| Formula | Space group | Method | V/N [Å³/atom] | lab value |
|---|---|---|---|---|
| orthorhombic BaNiGe | No. 62 | r²SCAN | 25.2 | volume = 25.03 Å³/atom (293 K, diffraction) |
| orthorhombic La4PSbAs2 | No. 65 | SevenNet-l3i5 (machine-learned potential) | 30.5 | - |
| hexagonal Sc3Zn4Si2 | No. 189 | GGA-PBEsol | 16.0 | - |
| monoclinic La8P4S3 | No. 12 | r²SCAN | 28.4 | - |
| CoPt2Ni3 | Cm | EAM (force field) | 11.9 | - |
| tetragonal CaHfIr | No. 129 | PET-OMat-S (machine-learned potential) | 24.7 | - |
| hexagonal CaSb | No. 194 | r2SCAN+D4 | 32.2 | - |
| orthorhombic HgZn2Te3 | No. 44 | HSE | 30.9 | - |